Crystal & Space group & Case & experimental value & Method & Volume per atom [Å^3/atom] \\
\hline
ScKTe2 & P-42_1m & - & - & DFT (r2SCAN) & 34 \\
Ra2YMoO6 & Fm-3m & - & - & DFT-PBEsol & 15 \\
CaCu2In & Pmma & - & - & DFT (r2SCAN) & 19 \\
PbCdSSe & P3m1 & - & - & PET-OMAD-S (machine-learned potential) & 28 \\
NaMgIrH6 & F-43m & - & - & DFT (r2SCAN) & 9 \\
Zr2WS2Se4 & P3m1 & - & - & rVV10 & 23 \\
In2AlNAs2 & I-4m2 & (001)-plane biaxial strain: +1% & - & DFT-PBEsol & 22 \\
h-BN-type magnesium oxide & - & (11-20)-plane biaxial strain: -1.5% & unstrained MgO (Fm-3m): volume 9.34 Å³/atom (296 K, diffraction) & hybrid DFT (HSE06) & 11 \\